With CHGNet 0.3.0 (machine-learned potential), we obtain for MgZnTe₂ in P3m1, #156 ((0001) biaxial strain, ε = -0.8%) an E_strain of 0.514 meV per atom and a mean in-plane stress σ∥ (positive = tensile) of -0.321 GPa.

With PET-OMAD-S (machine-learned potential), we obtain for ZnSnO₃ (zinc metastannate) in R32, #155 ((0001) biaxial strain, ε = -1.2%) an E_strain of 3.225 meV per atom and a mean in-plane stress σ∥ (positive = tensile) of -3.790 GPa.

Calculations on a two-dimensional (2D) nanosheet of SnS₂ (tin(IV) sulfide) with PW91 yield a CBM depth below vacuum of 5.35 eV.

Calculations on BiSe₃ in P4/mmm, #123 with DFT (PBEsol) yield a theoretical energy gap of 0.00 eV.

Calculations on Sn₃GeO₄ in Cm, #8 (at a pressure of 2 GPa) with DFT (LDA) yield a hole conductivity effective mass (directional harmonic mean) of 0.849 m_0.

In the lab, MoN (P63mc) shows a volume of 10.01 Å³/atom (diffraction). Calculations on δ2-molybdenum mononitride with optB86b-vdW yield a volume per atom of 9.9 Å^3/atom.

Calculations on CdCuSSe in P3m1 (at 4 GPa) with DFT (r2SCAN) yield a DOS near EF (about ±0.2 eV) of 0.577 states/eV per atom and an average electron speed at the Fermi level of 3.706 10⁵ m/s.

Calculations on Li₃SrInTe₄ in P4̄3m, #215 with GW (G0W0 from PBE) yield a theoretical energy gap of 2.06 eV.

Calculations on a two-dimensional (2D) nanosheet of CrTe₂ (chromium ditelluride) (uniaxial strain of +0.8% parallel to the shortest primitive vector) with DFT (r2SCAN) yield a DOS near EF (about ±0.2 eV) of 0.398 states/eV per atom, a spin polarization near the Fermi level of 50.62 % and a largest atomic spin magnetic moment of 2.990 μ_B.

Measurements on Sb2SeTe2 (R-3m) find a bulk modulus of 44 GPa (powder, high-pressure X-ray diffraction). With DFT (LDA), we obtain for Sb₂SeTe₂ in R3m, #160 an incompressibility of 51 GPa.

With MS2, we obtain for a sheet of NbMoS4 (-1% biaxial strain in its plane) an E_vac − EF of 6.14 eV.

Calculations on Pt₂Ni₂GeSi₃ in Pm, #6 ((001) biaxial strain, ε = +1.6%) with DFT (PBEsol) yield a first-shell Ge bond distance (max.) of 2.858 angstrom and a lattice strain Δd/d0 of the (001) planes of -1.611 %.

Calculations on Ba₂AlTaO₆ (barium aluminum tantalate) in P4/mmm, #123 with HSE06@PBE yield a theoretical lowest direct band-gap energy E_dir of 3.144 eV.

Calculations on Bi3SbSe3Te3 in Cm (+2% biaxial strain in the (001) plane) with DFT (r2SCAN) yield a volume per atom of 33.7 Å^3/atom.

In the lab, unstrained WS2 (P63/mmc) shows a band gap of 1.4 eV (bulk, indirect). Calculations on WS2 in P63/mmc (+4.5% biaxial strain in the (0001) plane, other dimensions held) with PBE+D3(BJ) yield a theoretical energy gap of 0.46 eV.

As measured, Mg0.5Zn0.5O (alloy) has a band gap of 4.5 eV (film). Calculations on MgZnO2 in Pmmn (-2% biaxial strain in the (010) plane) with HSE06@PBE yield a theoretical energy gap of 4.54 eV.

With SevenNet-l3i5 (machine-learned potential), we obtain for Hf₃NbN₄ in Pm3̄m, #221 a Voigt–Reuss–Hill shear modulus of 101.5 GPa, an E_VRH of 270.6 GPa, a c11 of 490.1 GPa, a c12 of 161.3 GPa, a c44 of 72.68 GPa and a polycrystalline Poisson's ratio ν (Hill average) of 0.334.

With WC, we obtain for GaY₂As₃ in Cmcm, #63 (at a pressure of 6 GPa) a DOS near EF (about ±0.4 eV) of 0.209 states/eV per atom.

With rigid-ion Morse (force field), we obtain for Sc₂ZnSiO₆ in P2₁/c, #14 ([100]–[010] shear strain: +0.75%) an E_strain of 0.174 meV per atom and a shear stress τ of 0.727 GPa.

With LAK, we obtain for SiGe5N8 in Pm (-3% biaxial strain in the (001) plane) a theoretical energy gap of 3.56 eV.

With PET-OMat-S (machine-learned potential), we obtain for In₂Ga₃AlP₆ in Cm, #8 a volume per atom of 22.6 Å^3/atom.

In experiments on unstrained SiC (phase not stated), the band gap is 3.0 eV (indirect). With DFT (PBE), we obtain for SiC in P63/mmc (+2% uniaxial strain along [11-20]) a theoretical energy gap of 0.00 eV.

Calculations on Ga₅Al₃N₈ in Cm, #8 (+1.5% axial strain in the [001] direction) with PBE0@PBE yield a theoretical lowest direct band-gap energy E_dir of 4.549 eV.

Calculations on CsMnAs₂Te₇ in C2, #5 with BLYP yield a DOS near EF (about ±0.4 eV) of 0.441 states/eV per atom, a spin polarization near the Fermi level of -10.85 % and a largest atomic spin magnetic moment of 2.745 μ_B.

With DFT (PBE), we obtain for RhCo₆Ni₅ in P3m1, #156 a cell length a of 2.531 angstrom, a c-axis lattice parameter of 24.38 angstrom, a density ρ of 9.205 g cm⁻³, a mean distance to the closest neighbouring atom of 2.472 angstrom, a min. Rh–1NN distance of 2.531 angstrom and a first-shell Rh bond distance (max.) of 2.628 angstrom.

Calculations on Ga₂O₂Se in I4/mmm, #139 with DFT (LDA) (remark: doubtful: the cell is unstable against strain in DFT) yield a c11 of 194.6 GPa, a c12 of 172.7 GPa, a c13 of 47.61 GPa, a c33 of 144.3 GPa and a c44 of -69.56 GPa.

Calculations on Ta₂Nb₂VN₅ in Imm2, #44 (at a pressure of 6 GPa) with DFT (PBEsol) yield a first-shell V bond distance (max.) of 2.170 angstrom and a ΔV/V of -1.702 %.

Calculations on Cd₂ZnBr₆ in P3̄m1, #164 with PBE+D3(BJ) (remark: doubtful) yield a hole conductivity effective mass (directional harmonic mean) of 1.127 m_0.

With MACE-MPA-0 (machine-learned potential), we obtain for Ga₂B₄N₅As in P3m1, #156 (remark: doubtful: it includes the strain energy of another functional's geometry) a heat of formation of -0.54 eV per atom.

With PET-MAD-S 1.6 (machine-learned potential), we obtain for HfWO₅ in I4mm, #107 a volume per atom of 19.1 Å^3/atom.

With DFT (r2SCAN), we obtain for ScAlGeO in R3̄m, #166 a density ρ of 4.108 g cm⁻³, a mean distance to the closest neighbouring atom of 2.119 angstrom, a cell length a of 3.843 angstrom, a c-axis lattice parameter of 30.44 angstrom and an average distance from the Ge site to its 3 nearest neighbors of 2.414 angstrom.

With PET-OMat-S (machine-learned potential), we obtain for SnSi₅C₄Ge₂ in P3m1, #156 (+2.4% axial strain in the [11̄00] direction) a volume per atom of 14.7 Å^3/atom.